Calculated properties

## MgZn3STe3 in Amm2, no. 38, -2% axial strain in the [100] direction
DFT-HSE06 results
theoretical smallest direct gap: 1.307 eV
harmonic mean of the directional hole effective masses: 0.315 m_e
strain energy per atom: 2.164 meV/atom
uniaxial tensile stress (negative in compression): -1.204 GPa

## Cu3AgTiTe4 in I222, no. 23, ε_biax = -2.4% in the (001) plane, all other strains zero
DFT-HSE06 results
theoretical smallest direct gap: 1.789 eV

## Li10Zn4O9 in P42/nmc, no. 137, +0.5% (001) biaxial strain
DD-RSH-CAM results
theoretical smallest direct gap: 6.129 eV

## CaSF6 in C2/m, no. 12
WC results
theoretical smallest direct gap: 4.062 eV

## SrLiSeF in P4/nmm, no. 129
r2SCAN-L results
theoretical smallest direct gap: 3.589 eV

## Rb2Si2Se5 in C2/c, no. 15
DFT-PBEsol results
theoretical smallest direct gap: 2.427 eV

## SnPt4S10 in C2/m, no. 12, at 3 gigapascals
HSE06+D3(BJ) results
theoretical smallest direct gap: 1.332 eV

## RuFeP4 in P2/m, no. 10, +1% (001) biaxial strain
r2SCAN+rVV10 results
theoretical smallest direct gap: 0.737 eV

## Sc3Y2Ga2N7 in R3m, no. 160, ε_biax = +2.4% in the (0001) plane, all other strains zero
DFT-r2SCAN results
theoretical smallest direct gap: 1.633 eV

## In2ZrF6 in P-31m, at 3 GPa
TM results
theoretical smallest direct gap: 1.656 eV

## C6H4Br2O2S in Pc, -1% biaxial strain in the (001) plane
r2SCAN+D3(BJ)-ATM results
theoretical smallest direct gap: 3.298 eV

## InSiTe3, freestanding sheet, in-plane ε_xx = ε_yy = -1.5%
HSEsol results
theoretical smallest direct gap: 1.466 eV

## Mg3Al2S5Se in R3, no. 146
AK13 results
theoretical smallest direct gap: 4.256 eV

## C20H10N2 in P-1, at 6 GPa
DD-RSH-CAM results
theoretical smallest direct gap: 1.437 eV

## Hg2Mg6S7Se in P3m1, no. 156, lattice fixed to that of Hg2Cd6S7Se
DFT-r2SCAN results
theoretical smallest direct gap: 1.355 eV

## BaZrO3 in R-3, no. 148, lattice fixed to that of SrZrO3
DFT-HSE06 results
theoretical smallest direct gap: 6.098 eV
Hill shear modulus: 48.13 GPa
isotropic Young's modulus in the Voigt–Reuss–Hill (VRH) scheme: 129.0 GPa
single-crystal elastic constant C11: 251.7 GPa
single-crystal elastic constant C12: 142.0 GPa
single-crystal elastic constant C13: 87.52 GPa
expt.: unstrained BaZrO3 (Pm-3m): shear modulus = 97.2 GPa (polycrystal, 96% dense, 298 K), Young's modulus = 240.5 GPa (polycrystal, 96% dense, 298 K); unstrained BaZrO3 (cubic perovskite, Pm-3m): smallest direct gap = 4.89 eV (UV-visible transmittance)

## N in P42/mnm, no. 136
HSE06+D3(BJ) results
theoretical smallest direct gap: 9.212 eV
expt.: N2 (Pa-3): optical gap = 8.5 eV (film, 6 K, VUV absorption)

## CsPbCO3F in P-6m2, no. 187
WC results
theoretical smallest direct gap: 3.682 eV

## Sc2In2P3F3 in C2, no. 5, -1.5% axial strain in the [010] direction
evGW0@r2SCAN results
theoretical smallest direct gap: 1.630 eV

## C2H6Cl5TaTe in Cmc21
revPBE0 results
theoretical smallest direct gap: 3.572 eV

## ZnHg3STe3 in Pmm2, no. 25
MVS results
theoretical smallest direct gap: 0.941 eV

## Pb2YSbO6 in Fm-3m, no. 225
DFT-r2SCAN results
theoretical smallest direct gap: 2.912 eV

## In2PbZrO6 in R3, no. 146, lattice fixed to that of Sc2PbZrO6
DFT-HSE06 results
theoretical smallest direct gap: 4.185 eV
median optical transition energy E_med: 8.331 eV

## HfPt2SSe5 in P3m1, no. 156
N12-SX results
theoretical smallest direct gap: 1.592 eV